Computed values

compound & space group & system & theory & remark & computed VBM–CBM gap [eV] & experiment \\
\hline
Ta3VC2Si2 & Pm & - & HSEsol+SOC & - & 0.00 & - \\
orthorhombic titanium orthosilicate & Cmmm, no. 65 & shear strain of +1.5% between the [010] and [001] directions & DD-RSH-CAM & - & 3.69 & - \\
rhombohedral Na$_{2}$SrGeBr$_{6}$ & R3, no. 146 & - & LDA & - & 3.58 & - \\
hexagonal MoNiAl & P$\bar{6}$m2, no. 187 & - & HSE06 & - & 0.00 & - \\
orthorhombic ordered In$_{0.75}$Ga$_{0.25}$As & Amm2, no. 38 & - & r2SCANh & - & 0.53 & In0.75Ga0.25As (alloy, F-43m): band gap 0.57 eV (13 K, photoluminescence) \\
HfTi5Fe4Ni2 & I4/mmm & - & AM05 & - & 0.00 & - \\
orthorhombic Na$_{2}$GeBrCl$_{3}$ & Amm2, no. 38 & - & LDA & - & 2.95 & - \\
triclinic manganese(II) tungstate & P$\bar{1}$, no. 2 & - & PBEsol & not the ground state; doubtful: it relaxed to a cell whose proportions differ from the given one's by over 8% & 0.48 & - \\
K2AuBi & Cmcm & - & HSE06 & - & 1.44 & - \\
rhombohedral Rb$_{3}$YCl$_{6}$ & R$\bar{3}$, no. 148 & constrained to the Rb$_{3}$LaCl$_{6}$ lattice & HSE06 & - & 6.30 & - \\
Sr2SbBr & R-3m & - & PBE0 & - & 2.22 & - \\
monoclinic Hf$_{3}$S$_{2}$Se$_{3}$Te & Cm, no. 8 & constrained to the Mo$_{3}$S$_{2}$Se$_{3}$Te lattice & HSE06+D3(BJ) & - & 0.00 & - \\
monoclinic carbon dioxide & C2, no. 5 & -3% isotropic strain within the (001) plane & DD-r2SCANH & - & 12.51 & - \\
NiPtPd8Bi2 & C2/m & at 4.5 GPa & LDA & - & 0.00 & - \\
quaternary Heusler VFeCoSi & - & - & BEEF-vdW & - & 0.00 & - \\
monoclinic ordered In$_{0.5}$Al$_{0.5}$S & Cm, no. 8 & - & GW (G0W0 from r2SCAN) & - & 1.79 & - \\
rhombohedral lithium hexafluoroarsenate(V) & R$\bar{3}$, no. 148 & - & HSE06@PBE & - & 7.54 & - \\
CrVO4-type aluminum orthophosphate & - & - & evGW@r2SCAN & - & 9.32 & AlPO4 (phase not stated): optical gap 8.1 eV \\
trigonal ordered KTaSe$_{0.5}$S$_{1.5}$ & P3m1, no. 156 & - & r2SCAN+rVV10+SOC & - & 0.90 & - \\
tetragonal Na$_{3}$CuCl$_{4}$ & I$\bar{4}$2m, no. 121 & - & HSE06 & - & 3.69 & - \\
tetragonal CaB$_{2}$C$_{2}$ & I4/mcm, no. 140 & - & LDA & - & 0.40 & - \\
cubic Sr$_{2}$AgAl & Fm$\bar{3}$m, no. 225 & - & HSEsol & - & 0.00 & - \\
monoclinic CrAgSe$_{4}$ & P2/m, no. 10 & - & PBEsol+SOC & - & 0.00 & - \\
cubic SrCuP & F$\bar{4}$3m, no. 216 & - & r2SCANh & - & 1.23 & - \\
hexagonal KLiTe & P$\bar{6}$m2, no. 187 & - & HSE06 & - & 2.86 & - \\
orthorhombic Pb$_{3}$CdS$_{4}$ & Pmmm, no. 47 & - & evGW@r2SCAN & - & 0.73 & - \\
orthorhombic ordered Hf$_{0.25}$Zr$_{0.75}$O$_{2}$ & Pmm2, no. 25 & - & HSE06 & - & 6.03 & - \\
Mo2WAl9 & Fmmm & - & rev-vdW-DF2 & - & 0.00 & - \\
orthorhombic MgSO₄ (magnesium sulfate) & Pmn2₁ & with the lattice vectors of CdSO₄ & LDA & - & 4.97 & - \\
orthorhombic Hf$_{2}$ZrGa$_{3}$Al$_{6}$ & Fmmm, no. 69 & under 6 GPa pressure & HSE06 & - & 0.00 & - \\
trigonal calcium magnesium nitride & P$\bar{3}$m1, no. 164 & - & LDA & - & 2.19 & band gap 3.2 eV (trigonal P-3m1, powder, 300 K, diffuse reflectance) \\
monoclinic LaScO$_{4}$ & Cm, no. 8 & - & LC-ωPBE+SOC & - & 10.67 & - \\